Calculated properties

compound	space group	system	method	remark	result	expt.
Cr<sub>3</sub>P<sub>2</sub>O<sub>8</sub>	P2<sub>1</sub>/c	-	PBE+U	-	maximum spin magnetic moment on a single atom 3.770 μ_B	-
NbSi<sub>4</sub>C<sub>3</sub>Ge<sub>2</sub>	P3m1	at 3 gigapascals	GGA-PBEsol	-	density of electronic states g(E) within roughly 0.2 eV on either side of the Fermi level 0.379 states/eV per atom	-
PbZnSSe	P4/mmm	-	r²SCAN	-	volume 23.1 Å^3/atom	-
SbB<sub>5</sub>P<sub>6</sub>	Amm2	-	GGA-PBE	doubtful: it includes the strain energy of another functional's geometry	E<sub>f</sub> 0.45 eV per atom	-
orthorhombic PtRuIr₂Si₈	Pmm2	-	r²SCAN	-	volume 15.3 Å^3/atom	-
YPbPS	P4/mmm	biaxially strained by +2.4% in the (001) plane	GGA-PBE	-	density of electronic states g(E) within roughly 0.2 eV on either side of the Fermi level 0.084 states/eV per atom; strain energy per atom 14.91 meV per atom; avg. in-plane stress (+ = tension) 3.891 GPa	-
Na<sub>2</sub>Be<sub>2</sub>O<sub>3</sub>	P2<sub>1</sub>/c	+2.25% [001]/[010] shear strain	GGA-PBEsol	-	lowest ω<sub>opt</sub>(Γ) (< 0 if imaginary) 99.69 cm⁻¹	-
HfWN<sub>2</sub>	P-6m2	biaxially strained by +3% in the (0001) plane	LAK	-	density of electronic states g(E) within roughly 0.2 eV on either side of the Fermi level 0.300 states/eV per atom; ⟨v<sub>F</sub>⟩ 3.069 10⁵ m/s	-
SnGe<sub>3</sub>Se<sub>4</sub>	Pm	-	PBE0	-	calculated minimum vertical band gap 1.954 eV	-
SnGeSe<sub>4</sub>	P-3m1	-	LDA	-	E<sub>f</sub> -0.21 eV per atom	-
Zn<sub>2</sub>NCl	P3m1	+3% (0001) biaxial strain, out-of-plane dimension fixed	r²SCAN	-	calculated minimum vertical band gap 0.366 eV	unstrained Zn2NCl (Pna21): band gap = 3.21 eV
IrNiGe<sub>2</sub>	P2<sub>1</sub>/m	-	r²SCAN+rVV10	doubtful: it includes the strain energy of another functional's geometry	E<sub>f</sub> -0.34 eV per atom	-